{"formula": "CaPd₃O₄", "sg": "Pm3̄n, #223", "case": "H_{O} defect, 1 in 16", "xc": "DFT-PBE", "density of states within about 0.4 eV of the Fermi level [states/eV per atom]": 0.259}
{"formula": "W₂SSe₃", "sg": "P3m1, #156", "case": "Va_{Se}⁰ defect (site 3 of 3), 24-atom cell, from the pure elements", "xc": "PBE+D3(BJ)", "defect formation energy [eV]": 3.02}
{"formula": "CuAl5", "sg": "P2/m", "case": "(001) surface, 13.3 Å film", "xc": "PW91", "calculated band gap [eV]": 0.00}
{"formula": "ε-Au₃In", "case": "(100)-oriented surface, 9.4 Å film", "xc": "DFT-PBEsol", "mean distance to the nearest neighbour [Å]": 2.905, "distance between the film's outermost nuclei [Å]": 7.511, "shortest distance between two atoms [Å]": 2.890}
{"formula": "elemental bismuth", "case": "(112̄0) thin film, about 12 Å thick", "xc": "DFT (LDA)", "remark": "doubtful", "density of states within about 0.2 eV of the Fermi level [states/eV per atom]": 0.126}
{"formula": "Ru₂GeSi", "sg": "P2₁, #4", "case": "(001)-oriented surface, 9.5 Å film", "xc": "PET-OMat-S (machine-learned potential)", "surface energy [J/m2]": 2.02}
{"formula": "Li2ZrWO6", "sg": "R3", "case": "Nb substituting for W, 1 in 4", "xc": "DFT-PBEsol", "net spin moment of the cell [μB]": 0.999, "largest spin moment on one atom [μB]": 0.150}
{"formula": "WMoSTe₃", "sg": "P3m1, #156", "case": "Va_{S}⁰ defect, 24-atom cell", "xc": "hybrid DFT (HSE06)", "remark": "doubtful", "net spin moment of the cell [μB]": 0.500, "largest spin moment on one atom [μB]": 0.260}
{"formula": "HfTi3O8", "sg": "P-4m2", "case": "Nb substituting for Ti (site 2 of 2), 8.33% Nb", "xc": "DFT-PBE", "calculated widest gap near the Fermi level [eV]": 2.177, "calculated gap between filled and empty levels [eV]": 0.000}
{"formula": "platinum diarsenide", "sg": "C2/m, #12", "case": "(001)-oriented surface, 11.0 Å film", "xc": "DFT-PBEsol", "surface energy [J/m2]": 0.83}
{"formula": "In4P2AsSb", "sg": "R3m", "case": "neutral P vacancy (site 2 of 2), 32-atom cell, from the pure elements", "xc": "DFT-PBEsol", "remark": "doubtful", "defect formation energy [eV]": 1.51}
{"formula": "wurtzite GaP", "sg": "P63mc", "case": "(11-20) surface, 9.7 Å film", "xc": "MACE-MPA-0 (machine-learned potential)", "surface energy [J/m2]": 0.67, "observed": "GaP (F-43m): surface energy 1.5 J/m² (single crystal, (110) face, indentation bend fracture)"}
{"formula": "Co₄Pd", "sg": "Immm, #71", "case": "(010)-oriented surface, 7.1 Å film", "xc": "PW91", "work function [eV]": 4.36}
{"formula": "InAlSb₂", "sg": "R3m, #160", "xc": "PET-OMAD-S (machine-learned potential)", "volume [Å³/atom]": 31.8}
{"formula": "face-centered cubic platinum", "case": "(001)-oriented surface, 17.6 Å film", "xc": "PET-OMAD-S (machine-learned potential)", "surface energy [J/m2]": 2.06, "observed": "Pt (Fm-3m): mean surface energy 2.49 J/m² (by extrapolating the liquid's surface tension to 0 K)"}
{"formula": "aluminum(III) oxide", "sg": "P3₁21, #152", "case": "(0001)-oriented surface, 8.3 Å film", "xc": "DFT (LDA)", "remark": "doubtful: it includes the strain energy of another functional's geometry", "surface energy [J/m2]": 1.63, "observed": "Al2O3 (phase not stated): mean surface energy 0.905 J/m² (polycrystal)"}